Simulation summary

CuAu-I-type MnPt, +3% shear strain between [100] and [001]
functional: DFT-PBE
magnetic moment: 0.00 μB per atom

Bi3V3N8 (Pm), -2.4% uniaxial strain along [100], other dimensions held
functional: DFT-PBE
E(ε) − E(0): 2.627 meV atom⁻¹
uniaxial stress (+ tensile, − compressive): -2.080 GPa

rhombohedral BiNaO3 (R3c, No. 161)
functional: DFT (LDA)
V/N: 12.8 A^3/atom
experimental value: BiNaO3 (R-3): volume 14.31 Å³/atom (diffraction)

demicheleite-(Br) (BiSBr), -4.5% biaxial strain in the (100) plane
functional: PBE+D3(BJ)
lattice constant a: 8.467 Å
unit-cell parameter b: 3.872 Å
length of lattice vector c: 9.292 Å
calculated density: 6.998 g/cm³
⟨dNN⟩: 2.763 Å
shortest bond length from S to its first coordination sphere: 2.646 Å
experimental value: BiSBr (Pnma): a = 8.02, b = 4.01, c = 9.7 Å (diffraction, on the paper's own axes); unstrained BiSBr (Pnma): density 6.83 g/cm³ (298 K, X-ray)

tetragonal Al7Zn (P4/mmm, No. 123)
functional: DFT-PBEsol
lowest ω_opt(Γ) (< 0 if imaginary): 108.2 cm^-1

cubic TiSi (Fm-3m, No. 225)
functional: DFT (r2SCAN)
V/N: 16.5 A^3/atom

K2Sn2Se5 (C2/c), +2% biaxial strain in the (010) plane
functional: DFT-PBEsol
lattice constant a: 11.78 Å
unit-cell parameter b: 8.001 Å
length of lattice vector c: 12.12 Å
calculated density: 4.339 g/cm³
⟨dNN⟩: 2.735 Å
shortest bond length from K to its first coordination sphere: 3.274 Å

orthorhombic ZrPbO3 (Amm2, No. 38)
functional: DFT (LDA)
V/N: 14.1 A^3/atom
experimental value: volume 14.36 Å³/atom (diffraction)